DFT results

When In3Al2N4As (Imm2) (+0.8% biaxial strain in the (001) plane) is calculated with PET-MAD-S 1.6 (machine-learned potential), the cell volume per atom is 15.4 A^3/atom. When Hf1 Te2 (No. 122) (using the GeTe2 cell parameters) is calculated with HSE06, the calculated band gap is 0.94 eV. When YOI (R-3m) (+2.4% biaxial strain in the (0001) plane) is calculated with r²SCAN+D3(BJ), the relative change in the (0001) interplanar spacing is -1.232 %. In the lab, Ba1 Cr1 F6 (R-3m) shows a volume of 13.83 Å³/atom (diffraction). When Ba1 Cr1 F6 (No. 225) (parallel spins) is calculated with r2SCAN, the cell volume per atom is 21.4 A^3/atom. We ran AM05 on Ag2 Pd1 Y3 (No. 123) and found that its electronic density of states near the Fermi level (within about 0.2 eV) is 0.792 states/eV per atom. We ran r2SCAN on Cr5 Ni3 Pd1 Pt1 (No. 38) (remark: doubtful) and found that its cell volume per atom is 12.9 A^3/atom. When Cu2 Ga1 Ni3 (No. 65) is calculated with MACE-MPA-0 (machine-learned potential), the lowest Γ-point phonon frequency excluding acoustic modes (imaginary reported as negative) is 122.8 cm-1. We ran SevenNet-0 (machine-learned potential) on Cr3 W4 (No. 166) and found that its cell volume per atom is 14.5 A^3/atom. When beta-cristobalite SiO2 (No. 122) (under +2.25% shear between [100] and [001]) is calculated with r2SCAN, the total energy per atom referenced to zero strain is 0.730 meV atom⁻¹ and the shear stress σ_s is 0.569 GPa. We ran r2SCAN on C6 Si3 Ti2 V1 (No. 156) (under 6 GPa) and found that its relative volume variation is -2.843 %. When V3WC4 (P4/mmm) is calculated with HSEsol, the calculated band gap is 0.00 eV. When Ti3Pt2NiSi3 (Imm2) is calculated with PBEsol, the cell volume per atom is 15.8 A^3/atom.